Simulation summary

When As2 Ga2 In5 P5 (R3m) (pressurized to 1 GPa) is calculated with DD-RSH-CAM, the calculated direct band gap is 0.961 eV.
When Ga2 Ir2 Sc1 (I4/mmm) (with the lattice vectors of LaIr₂Ga₂) is calculated with MACE-MPA-0 (machine-learned potential), the min. optical phonon freq. at Γ (imag. as negative) is -81.55 cm^-1.
We ran HISS on Mg4 S1 Se1 Te2 (Pm) and found that its Hill shear modulus is 16.61 GPa, its polycrystalline Young's modulus (Hill) is 44.39 GPa, its ω_max(Γ) of the simulation cell is 332.9 cm^-1, its E_mix (ref. Mg₄STe₃ and Mg₄SSe₃, both Amm2) is 17.88 meV/atom, its Poisson's ratio (Hill) is 0.336 and its speed of sound (longitudinal, polycrystalline) is 4.477 km/s.
When Al2 In1 N4 Sc1 (P2/m) is calculated with r²SCAN (remark: doubtful), the conduction-band effective mass is 0.59 m_e.
We ran N12-SX on wurtzite GaSb (P63mc) and found that its calculated band gap is 0.79 eV. In the lab, GaSb (P63mc) shows a band gap of 0.84 eV (nanostructure, monochromated valence EELS onset).
We ran PET-OMAD-S (machine-learned potential) on ordered Ge₀.₆Si₀.₄ (R3̄m) (under biaxial strain of +3% in the (0001) plane) (remark: without LO-TO splitting) and found that its highest Γ-point phonon frequency is 437 cm^-1.
When Ba1 Mg1 Te2 (R3̄m) is calculated with GLLB-SC, the calculated band gap is 2.82 eV.
We ran HSEsol on Ga2 Mn1 Ni3 (P3̄m1) (under biaxial strain of +0.75% in the (0001) plane) (remark: doubtful) and found that its strain energy is 1.314 meV/atom and its ⟨σ_∥⟩ (tension positive) is 2.554 GPa.